First-principles data

Task: estimate the r2SCAN result for SiGe [Imm2] (+0.5% biaxial strain in the (010) plane).
Answer: mean electron mass 0.26 m_e

Task: estimate the r2SCAN result for B1 silver chloride (+1.6% biaxial strain in the (111) plane).
Answer: mean electron mass 0.29 m_e
Measurements on unstrained AgCl (Fm-3m) find an electron mass of 0.302 m_e.

Task: estimate the r2SCAN result for Rb5CuSe3 [P-62m].
Answer: mean electron mass 0.29 m_e

Task: estimate the PBEsol+D3 result for Al3B3N5P [P3m1].
Answer: mean electron mass 0.49 m_e

Task: estimate the PBEsol result for Sc2InGaO6 [P-3m1] (-1.5% uniaxial strain along [11-20]).
Answer: mean electron mass 0.27 m_e

Task: estimate the PBE result for cubic rubidium cadmium fluoride [Pm-3m].
Answer: mean electron mass 0.43 m_e

Q: What does GFN1-xTB (tight binding) give for α-Si3N4 [P31c] (-1.5% biaxial strain in the (11-20) plane, other dimensions held)?
A: The mean electron mass is 0.85 m_e.
When Si3N4 (amorphous) is measured, the electron mass is 0.5 m_e (film, approximate value).

Q: What does r2SCAN give for Pb2HfZrO6 [I4mm] (+2% biaxial strain in the (110) plane)?
A: The mean electron mass is 0.34 m_e.

Q: What does PBE+D3(BJ) give for InGa3Te4 [P3m1] (remark: doubtful: the gap is so narrow that the bands may be inverted)?
A: The mean electron mass is 0.34 m_e.

Q: What does PBE give for laurite (ruthenium disulfide) (-1.5% uniaxial strain along [111])?
A: The mean electron mass is 0.36 m_e.

Q: What does PBEsol give for GeSi2N4 [Cc] (-3% uniaxial strain along [001])?
A: The mean electron mass is 0.52 m_e.

Q: What does PBEsol+D3 give for In3GaTeSe3 [Pm] (-1.5% biaxial strain in the (001) plane)?
A: The mean electron mass is 0.10 m_e.

Task: estimate the rev-vdW-DF2 result for In4Se3S [P3m1] (remark: doubtful: the gap is so narrow that the bands may be inverted).
Answer: mean electron mass 0.06 m_e

Task: estimate the r2SCAN result for Cr2O3 [R-3c].
Answer: mean electron mass 2.43 m_e

Task: estimate the PW91 result for SrCaSn2O6 [P4/mmm].
Answer: mean electron mass 0.19 m_e

Q: What does rev-vdW-DF2 give for HfZr2TiO8 [I-42m]?
A: The mean electron mass is 2.93 m_e.

Task: estimate the LDA result for GeSi7 [Pmm2] (remark: doubtful).
Answer: mean electron mass 0.33 m_e

Task: estimate the MS2 result for Be2LaN2Cl [P-6m2].
Answer: mean electron mass 0.82 m_e

Q: What does r2SCAN give for LiAgF4 [P21/c] (+4.5% uniaxial strain along [100], other dimensions held) (remark: doubtful)?
A: The mean electron mass is 3.84 m_e.

Task: estimate the LDA result for Ge5Si9 [R3m] (+0.75% uniaxial strain along [0001]).
Answer: mean electron mass 0.26 m_e

Q: What does PBEsol give for chromium(II) oxide (CrO) [P42/mmc] (+0.8% biaxial strain in the (001) plane)?
A: The mean electron mass is 0.63 m_e.

Q: What does PBE give for gallium(III) oxide (Ga2O3) [Pbcn]?
A: The mean electron mass is 0.21 m_e.
When Ga2O3 (β, C2/m) is measured, the electron mass is 0.28 m_e (isotropic average, n-type, optical Hall effect).

Q: What does r2SCAN give for lithium metasilicate (Li2SiO3) [Cmc21]?
A: The mean electron mass is 0.57 m_e.

Task: estimate the r2SCAN result for In3Ga2AlP6 [Cm] (+2% uniaxial strain along [100], other dimensions held).
Answer: mean electron mass 0.12 m_e

Q: What does PBE give for cubic perovskite rubidium zinc fluoride (+1% biaxial strain in the (111) plane)?
A: The mean electron mass is 0.42 m_e.

Q: What does PBE+D3(BJ) give for Cs3BrI2 [C2/m] (at 1.5 GPa)?
A: The mean electron mass is 0.29 m_e.

Q: What does PBEsol give for a two-dimensional crystal of CdH2O2?
A: The mean electron mass is 0.43 m_e.

Q: What does PBEsol give for cubic CsPbBr3 [Pm-3m]?
A: The mean electron mass is 0.19 m_e.

Q: What does r2SCAN give for Na2Li2OSe [R3m]?
A: The mean electron mass is 0.36 m_e.

Q: What does PBEsol give for Hf3SnO8 [I-42m]?
A: The mean electron mass is 0.67 m_e.

Q: What does r2SCAN give for Ge3Hf3N8 [Pm]?
A: The mean electron mass is 0.30 m_e.

Task: estimate the r2SCAN result for LaYBr3Cl3 [P-6] (+2.25% biaxial strain in the (0001) plane, other dimensions held) (remark: doubtful).
Answer: mean electron mass 3.45 m_e